1. ScAl3C3 [P63/mmc]: DFT-PBEsol average volume per atom 11.5 Å^3/atom [lab value: volume = 11.68 Å³/atom (diffraction)]
2. orthorhombic MgCd3Se4 [Amm2, #38], -3% [100] uniaxial strain: MACE-MPA-0+D3(BJ) (machine-learned potential) average volume per atom 27.9 Å^3/atom
3. tetragonal RhIrAl2 [P4/mmm, #123]: DFT-r2SCAN average volume per atom 13.3 Å^3/atom
4. WC-type molybdenum mononitride: WC density of states at the Fermi level 0.548 states/eV per atom, avg. Fermi velocity vF 6.312 10⁵ m/s
5. trigonal ZrCr2MoN4 [P3m1, #156], P3m1 ordering, 6% unlike pairs: DFT-PBEsol (remark: doubtful: the run may have ended in a false, metastable or unconverged electronic or spin state) crystal density 7.722 g/cc, average nearest-neighbor distance ⟨dNN⟩ 2.080 Å, lattice constant a 2.810 Å, cell length c 21.83 Å
6. MnFeNi2 [P4/mmm], -2% biaxial strain in the (001) plane: RPBE calculated band gap Eg 0.00 eV
7. rhombohedral Li2NbBiO6 [R3, #146], -3% (0001) biaxial strain, out-of-plane dimension fixed: PBE0@PBE calculated lowest direct bandgap 3.766 eV
8. trigonal RhAuSn2 [P-3m1, #164]: PET-OMat-S (machine-learned potential) Hill shear modulus 34.64 GPa, VRH-averaged elastic modulus E 92.15 GPa, elastic tensor component C11 118.1 GPa, elastic tensor component C12 74.34 GPa, elastic tensor component C13 57.89 GPa, elastic tensor component C33 213.5 GPa
9. cubic K3ScCl6 [Fm-3m, #225]: DFT-r2SCAN crystal density 1.989 g/cc, average nearest-neighbor distance ⟨dNN⟩ 2.789 Å, lattice constant a 10.78 Å, d_avg (K site to first-shell neighbours) 3.636 Å
10. rhombohedral NaLiTaNbO6 [R3, #146]: DFT-PBE calculated lowest direct bandgap 4.246 eV
11. hexagonal AlBP2 [P-6m2, #187], under an applied pressure of 4.5 GPa: PBE+D3(BJ) relative volume variation -10.47 %
12. tetragonal MnFeRh2 [P4/mmm, #123]: MACE-MPA-0 (machine-learned potential) bulk modulus B0 190 GPa
13. tetragonal Sr2TiZrO6 [P4/mcc, #124]: PBE0 calculated lowest direct bandgap 4.891 eV
14. Y2MgSe4 spinel: DFT (LDA) calculated band gap Eg 1.04 eV
15. orthorhombic Pb2ZrTiO6 (PZT 50/50) [Pmm2, #25]: DFT-PBEsol enthalpy of formation -2.48 eV per atom
16. orthorhombic Ta3Si4As2 [C222, #21]: PET-OMat-S (machine-learned potential) enthalpy of formation -0.31 eV per atom
17. monoclinic ScGaO3 [C2/m, #12]: DFT-PBEsol calculated band gap Eg 3.43 eV
18. hexagonal CaAuAs [P6_3/mmc, #194], (10-10) biaxial strain, ε = +2%: PET-OMat-S (machine-learned potential) lowest ω_opt(Γ) (< 0 if imaginary) -28.20 1/cm
19. HfTiW2Si4 [Pm]: PET-OMat-S (machine-learned potential) bulk modulus B0 179 GPa
20. 2H-tungsten diselenide [P6_3/mmc, #194], (0001) biaxial strain, ε = -3%: PBE+D3(BJ) lattice strain Δd/d0 of the (0001) planes 1.208 %
21. PdNi [P-3m1]: DFT-PBE net magnetization 0.50 μB per atom
22. TlBiS2 [R-3m], at 0.5 GPa: DFT-r2SCAN lattice constant a 4.108 Å, cell length c 22.17 Å, crystal density 7.339 g/cc, average nearest-neighbor distance ⟨dNN⟩ 2.928 Å, minimum distance from S to its nearest neighbors 2.842 Å, maximum first-shell S–neighbour separation r_max 3.188 Å [lab value: TlBiS2 (R-3m) at ambient pressure: a = 4.104, c = 21.872 Å (295 K, diffraction)]
23. B2NSb [C2/m]: DFT (LDA) (remark: doubtful: the cells may differ in a second way, such as a distortion that only some of them made, so their differences needn't come from the stated change) electronic DOS in a window of about ±0.2 eV centered on the Fermi energy 0.080 states/eV per atom
24. InGaSe2, sheet, on the lattice of InGaS2: DFT-r2SCAN (remark: doubtful) electron affinity (EA) 3.58 eV